Calculated properties

## B2 MnZn (space group Pm-3m)
r²SCAN results
volume: 14.1 Å³ per atom
expt.: volume 14.47 Å³/atom (diffraction)